Calculated properties

Mg2RhIn [Cmcm, No. 63], +2.4% shear strain between [001] and [010] by PBEsol -> calculated band gap 0.00 eV
In2GaP2As [Imm2] by r2SCAN -> heat of formation -0.39 eV per atom
V3Co2Pt [P4/mmm, No. 123] by PBEsol -> density of states within about 0.2 eV of the Fermi energy 1.091 states/eV per atom, elastic constant C11 460.7 GPa, elastic constant C12 129.7 GPa, elastic constant C13 183.3 GPa, elastic constant C44 133.6 GPa
Pb6CdSe7 [I4/mmm, No. 139] by r2SCAN (remark: doubtful) -> me* 0.20 mₑ
Ta2SnO6 [C2/c], +1% uniaxial strain along [010] by MS0 -> calculated minimum vertical band gap 2.385 eV
ZrMoSi2C4 [P3m1] by PBEsol -> heat of formation 0.20 eV per atom
MnFePd3Ni3 [C2/m, No. 12] by HSE06 (remark: doubtful: the cell isn't fully relaxed) -> magnetization M 1.38 μB per atom
Co3Mn [P-6m2] by SevenNet-0 (machine-learned potential) -> bulk modulus B0 209 GPa
Sr2CdGeN [P21/m, No. 11] by HSE06 -> bulk modulus B0 47 GPa
Ga7N5P2 [I-4m2], -1% uniaxial strain along [001] by r2SCAN -> unit cell dimension a 3.407 Å, c-axis length 32.71 Å, crystallographic density Dx 5.423 g/cm³, mean distance to the closest neighbouring atom 2.035 Å, shortest P–X distance (X in the first shell) 2.259 Å, longest center-to-vertex distance in the P coordination polyhedron 2.259 Å
Mg2Zn2STe3 [R3m, No. 160] by r2SCAN -> cell volume per atom 28.6 Å³/atom
fct FePt by r2SCAN -> density of states within about 0.2 eV of the Fermi energy 0.620 states/eV per atom, mean magnitude of the group velocity on the Fermi surface 5.311 10⁵ m/s, near-EF spin polarization -55.42 %, max. atomic spin moment ms 3.241 Bohr magnetons; vs experiment: ordered moment = 2.8 μB (for Fe, by neutron diffraction, on a bulk sample)
WNi4Al3 [I4/mmm, No. 139], +2% uniaxial strain along [001], other dimensions held by r2SCAN -> density of states within about 0.2 eV of the Fermi energy 0.525 states/eV per atom, elastic strain energy 3.948 meV/atom, uniaxial stress σ (positive in tension) 4.934 GPa
ZnGa2S4 [P-3m1] by r2SCAN+D3(BJ) -> calculated band gap 1.01 eV
Ti4Mn3Ru [Pmmm, No. 47], -1.6% biaxial strain in the (001) plane by PBEsol -> density of states within about 0.2 eV of the Fermi energy 0.937 states/eV per atom, near-EF spin polarization -30.01 %, max. atomic spin moment ms 0.700 Bohr magnetons, elastic strain energy 6.629 meV/atom, mean in-plane stress σ∥ (positive = tensile) -4.965 GPa
MnGa2Al6 [P-62m, No. 189], P-62m order with 67% unlike pairs by SCAN (remark: not the ground state; doubtful) -> calculated band gap 0.00 eV
Sn5Pb4Si3 [P3m1], +1.5% biaxial strain in the (11-20) plane by r2SCAN -> calculated band gap 0.00 eV
MnCuCo4Sn2 [P4/mmm, No. 123] by HISS (remark: doubtful: it relaxed to a cell whose proportions differ from the given one's by over 8%) -> density of states within about 0.4 eV of the Fermi energy 0.249 states/eV per atom, near-EF spin polarization -19.04 %, max. atomic spin moment ms 4.194 Bohr magnetons
InN [P42/mnm], -0.5% biaxial strain in the (001) plane by GFN1-xTB (tight binding) -> elastic strain energy 0.272 meV/atom, mean in-plane stress σ∥ (positive = tensile) -0.494 GPa
Fe2PdMn6 [C2/m] by PBEsol (remark: not the ground state; doubtful) -> density of states within about 0.2 eV of the Fermi energy 1.208 states/eV per atom, near-EF spin polarization 1.92 %, max. atomic spin moment ms 1.973 Bohr magnetons
Zr5PbSe8 [C2/m, No. 12] by PET-MAD-S 1.6 (machine-learned potential) (remark: doubtful: it includes the strain energy of another functional's geometry) -> heat of formation -1.31 eV per atom
wakefieldite (YVO4), +2% biaxial strain in the (100) plane, other dimensions held by SCAN -> calculated band gap 3.29 eV; vs experiment: unstrained YVO4 (I41/amd): optical gap = 4.0 eV (absorption edge, approximate)
Rb2LiRhF6 [Fm-3m, No. 225] by TASK -> calculated minimum vertical band gap 2.612 eV
YAuOS [Cmme], +2% biaxial strain in the (001) plane, other dimensions held by GLLB-SC -> hole effective mass (harmonic mean over directions) 0.427 mₑ
Mg3PdGa2Al3 [P-62m, No. 189] by PBEsol -> unit cell dimension a 6.858 Å, c-axis length 3.901 Å, crystallographic density Dx 4.178 g/cm³, mean distance to the closest neighbouring atom 2.646 Å
Nb3Se [Pm-3n, No. 223] by r2SCAN+rVV10 -> density of states within about 0.2 eV of the Fermi energy 0.542 states/eV per atom
WMoS4, free-standing 2D crystal by rSCAN -> IP 6.08 eV
Ru2NiGa2 [I4mm, No. 107] by RPA@r2SCAN -> heat of formation -0.19 eV per atom
Ir3Co [I4/mmm, No. 139], +1% uniaxial strain along [001] by LDA (remark: doubtful) -> cell volume per atom 12.9 Å³/atom
Sc3As2Se [P-3m1, No. 164] by LDA+SOC -> calculated band gap 0.00 eV
6R-TaSe2 by r2SCAN+D3(BJ) -> density of states within about 0.2 eV of the Fermi energy 0.598 states/eV per atom
Sc8Se3 [R-3m, No. 166] by r2SCAN+rVV10 -> cell volume per atom 23.1 Å³/atom